Simulation summary

[SCAN] cubic SrZrO3 (Pm-3m) (remark: without LO-TO splitting): top optical phonon = 585 cm-1
[PET-OMat-S (machine-learned potential)] Mn6Pt5Co (Pmmm, No. 47): bulk modulus = 127 GPa
[r2SCAN] La2TiVO6 (Fm-3m, No. 225): net moment = 0.29 μB/atom
[rSCAN] Fe4Co (R-3m, No. 166), under biaxial strain of -3.6% in the (0001) plane (remark: doubtful): density of states within about 0.2 eV of the Fermi level = 1.470 states/eV per atom
[PBEsol] ZrSiC2 (P3m1, No. 156): hole mass (harmonic mean over directions) = 0.796 m_e
[r2SCAN] Mg2SnSiO6 (R3, No. 146), [0001] axis strained uniaxially by +1.2%: volume = 10.0 Å³/atom
[PBE] WMoN2 (P3m1, No. 156), under biaxial strain of -2% in the (0001) plane: strain normal to the (0001) plane = 1.133 %
[r2SCAN] wurtzite SiC, under biaxial strain of +1.5% in the (0001) plane: volume = 10.6 Å³/atom; vs measured: unstrained SiC (P63mc): volume = 10.34 Å³/atom (diffraction)